Computed values

1. Sb2Se3, sheet, +2% uniaxial strain along a shortest lattice vector: DFT-PBEsol valence band maximum below the vacuum level 5.26 eV
2. ilmenite NiTiO3 in R-3, -1.2% uniaxial strain along [1-100]: PET-OMat-S (machine-learned potential) E_strained − E_unstrained 1.114 meV atom⁻¹, applied uniaxial stress (σ > 0 for tension) -2.792 GPa
3. SnGeSiO6 in P2: MACE-MPA-0 (machine-learned potential) lowest zone-center optical phonon frequency (negative if imaginary) -97.53 1/cm
4. Li3Mn2Zn3 in P4mm: DFT-PBE lattice parameter a 4.133 angstrom, lattice constant c 7.116 angstrom, crystal density 4.465 g/cc, mean nearest-neighbor separation 2.662 angstrom
5. Hf4TiWSi2O16 in P-4m2: DFT (LDA) heat of formation -3.35 eV/atom
6. MnGeO4 in Cmmm: SevenNet-l3i5 (machine-learned potential) (remark: not the ground state; without LO-TO splitting) highest Γ-point phonon frequency 737 1/cm
7. ZrSn3S8 in R-3m, -0.75% biaxial strain in the (0001) plane: HSE06@PBE theoretical band-gap energy 1.46 eV
8. GaSb in P63mc, on the lattice of InSb: DFT-r2SCAN lowest zone-center optical phonon frequency (negative if imaginary) 48.95 1/cm
9. TaMo in R-3m, +3% biaxial strain in the (0001) plane: rev-vdW-DF2 near-Fermi-level density of states (DOS, window half-width ≈ 0.2 eV) 0.807 states/eV per atom, average in-plane stress (tensile positive) 9.553 GPa
10. L11 NiCu in R-3m: PET-MAD-S 1.6 (machine-learned potential) volume per atom 10.8 Å³ per atom
11. RbLaSi4 in Pmmm: DFT-PBE heat of formation -0.20 eV/atom
12. Ga2AlN3 in Immm: DFT-PBEsol theoretical direct gap E_g,dir 1.389 eV; vs observed: Ga2AlN3 (alloy, P63mc): band gap 4.09 eV (film, photoluminescence peak)
13. ordered Hg0.5Zn0.5Se0.5Te0.5 in P3m1, +3% biaxial strain in the (11-20) plane, other dimensions held: DFT-PBEsol mean nearest-neighbor separation 2.594 angstrom, minimum first-shell coordination distance d_min of Zn 2.492 angstrom, longest Zn–X distance (X = first-shell neighbor) 2.700 angstrom
14. ordered ZrGe0.5Si0.5O4 in I-4, +1.6% uniaxial strain along [100], other dimensions held: DFT-PBE theoretical band-gap energy 3.83 eV
15. Ba2Mn2Sb3Bi in Immm, +1.5% biaxial strain in the (001) plane: DFT-PBE largest atomic spin magnetic moment 3.815 μB, E_strained − E_unstrained 3.086 meV atom⁻¹, average in-plane stress (tensile positive) 1.065 GPa
16. Ti3O in P312, +2% biaxial strain in the (0001) plane, other dimensions held: DFT-PBEsol mean nearest-neighbor separation 2.107 angstrom, minimum first-shell coordination distance d_min of Ti 2.105 angstrom, longest Ti–X distance (X = first-shell neighbor) 2.113 angstrom